First-principles data

rhombohedral Ga4MgSc2Y (space group R-3m) by r2SCAN → volume 20 Å³ per atom
tetragonal Zn3Mn (space group I4/mmm) by r2SCAN → volume 14 Å³ per atom; vs experimental value: Zn3Mn (Pm-3m): volume 14.38 Å³/atom (diffraction)
monoclinic MnOHBr (space group C2/m) by r2SCAN+U+rVV10 → volume 15 Å³ per atom
orthorhombic zinc metavanadate (space group Amm2) by r2SCAN → volume 15 Å³ per atom; vs experimental value: ZnV2O6 (C2): volume 11.07 Å³/atom (diffraction)
Hf2C (space group R-3m) by r2SCAN → volume 16 Å³ per atom
monoclinic NpMgSr2O6 (space group P21/c) by r2SCAN+U → volume 14 Å³ per atom
triclinic C32H36Cl2N4O4Ru (space group P-1) by r2SCAN+rVV10 → volume 9 Å³ per atom
tetragonal SnAu2MgBa (space group I-4m2) by r2SCAN → volume 26 Å³ per atom